First-principles data

wurtzite gallium antimonide (space group No. 186)
functional: DFT-PBEsol
remark: doubtful: the gap is so narrow that the bands may be crossed or inverted
theoretical smallest direct gap: 0.076 eV
lab value: GaSb (P63mc): band gap 0.84 eV (nanostructure, monochromated valence EELS onset)

silicon nitride, film with its surfaces parallel to the (0001) planes, about 7 Å thick
functional: DFT-PBE
theoretical smallest direct gap: 1.876 eV

(10-10) wurtzite cadmium sulfide surface, 7.1 Å film
functional: DFT-PBEsol
theoretical smallest direct gap: 1.572 eV
lab value: bulk CdS (P63mc): band gap 2.41 eV

(1 0 0) ordered Hf0.5Zr0.5S2 surface (space group No. 119), 10.1 Å film
functional: DFT (r2SCAN)
theoretical smallest direct gap: 1.759 eV

Al3As2Bi (space group No. 119)
functional: RPBE
theoretical smallest direct gap: 0.729 eV

yttrium oxide, film with its surfaces parallel to the (0001) planes, about 10 Å thick, with Ga for the outermost Y
functional: RPBE
theoretical smallest direct gap: 4.048 eV

(1 1 0) aluminum antimonide surface, 10.9 Å film
functional: LAK
theoretical smallest direct gap: 1.574 eV
lab value: bulk AlSb (zincblende, F-43m): smallest direct gap 2.22 eV (298 K, electroreflectance)

(0 0 1) B-tantalum pentoxide surface, 13.4 Å film
functional: SCAN
theoretical smallest direct gap: 3.286 eV
lab value: bulk Ta2O5 (Amm2): band gap 4.0 eV (powder, diffuse reflectance)

(0 0 1) wolframite-type magnesium tungstate surface, 10.0 Å film
functional: DFT-PBE
theoretical smallest direct gap: 3.688 eV
lab value: bulk MgWO4 (wolframite, P2/c): band gap 4.06 eV (direct, optical absorption)

lanthanum copper oxysulfide (space group No. 129)
functional: DFT (LDA)
theoretical smallest direct gap: 1.693 eV
lab value: band gap 3.1 eV

(1 0 0) disilicon carbide surface (space group No. 44), 8.1 Å film
functional: DFT-PBE
remark: doubtful: the gap is so narrow that the bands may be crossed or inverted
theoretical smallest direct gap: 0.315 eV

(1 0 0) ordered Hf0.5Ti0.5O2 surface (space group No. 4), 9.7 Å film
functional: DFT-PBE
theoretical smallest direct gap: 2.359 eV

ordered GaTe0.5Se0.5 (space group No. 156), isolated sheet, 2 layers
functional: HSE06@PBE
theoretical smallest direct gap: 1.678 eV
lab value: GaTe0.5Se0.5 (alloy, monoclinic, C2/m): band gap 1.8 eV (nanostructure, photoluminescence)

MoSSe (space group No. 156)
functional: hybrid DFT (HSE06)
theoretical smallest direct gap: 1.635 eV

MgSn3O4 (space group No. 25)
functional: DFT (LDA)
theoretical smallest direct gap: 1.883 eV

(10-10) ordered Mg0.5Zn0.5Se surface (space group No. 186), 7.2 Å film
functional: DFT-PBE
theoretical smallest direct gap: 1.922 eV

(11-20) ordered Sn0.25Si0.25Ge0.5 surface (space group No. 160), 8.4 Å film, hydrogen-capped
functional: DFT-PBE
theoretical smallest direct gap: 1.161 eV

(10-10) NaLi2H3 surface (space group No. 164), 13.1 Å film
functional: HSE06@PBE
theoretical smallest direct gap: 4.039 eV

(0 1 0) ordered Sn0.5Ge0.5O2 surface (space group No. 65), 10.0 Å film
functional: HSE06@PBE
theoretical smallest direct gap: 2.270 eV

GaAl4As5 (space group Imm2), (100) surface, 4.1 Å film
functional: DFT-PBE
theoretical smallest direct gap: 1.900 eV

(1 0 0) InGa2Sb3 surface (space group No. 119), 8.9 Å film
functional: SCAN
theoretical smallest direct gap: 0.530 eV

(1 0 0) ordered Ge0.5Si0.5O2 surface (space group No. 113), 6.5 Å film
functional: HSE06@PBE
theoretical smallest direct gap: 4.911 eV

indium monotelluride (space group No. 194)
functional: DFT (LDA)
remark: doubtful: the gap is so narrow that the bands may be crossed or inverted
theoretical smallest direct gap: 0.237 eV
lab value: InTe (P63/mmc): band gap 2.1 eV (film, 1 layer, scanning tunnelling spectroscopy)

Cd2HgSTe2 (space group Imm2)
functional: SCAN
theoretical smallest direct gap: 0.231 eV

(0 1 0) AlBN2 surface (space group No. 8), 6.7 Å film
functional: HSE06@PBE
theoretical smallest direct gap: 3.376 eV

(0 1 0) SiGe2N4 surface (space group No. 11), 7.6 Å film
functional: HSE06@PBE
theoretical smallest direct gap: 2.270 eV

bismuth telluride (space group No. 166), isolated sheet, 1 layer
functional: HSE06@PBE
theoretical smallest direct gap: 1.846 eV
lab value: bulk Bi2Te3 (R-3m): smallest direct gap 0.18 eV

(1 0 0) Cd3STe2 surface (space group No. 119), 9.1 Å film
functional: DFT-PBE
theoretical smallest direct gap: 1.147 eV

Bi3SbSe2Te4 (space group No. 6)
functional: HSE06@PBE
theoretical smallest direct gap: 0.330 eV

(0 1 0) ordered Sc0.4In0.4Al0.2N surface (space group No. 44), 6.8 Å film
functional: AM05
theoretical smallest direct gap: 1.214 eV

PtS2 (space group P-3m1), sheet, 1 layer
functional: HSEsol
theoretical smallest direct gap: 2.825 eV

(11-20) bismuth antimonide surface (space group No. 160), 6.7 Å film
functional: HSE06@PBE
theoretical smallest direct gap: 0.885 eV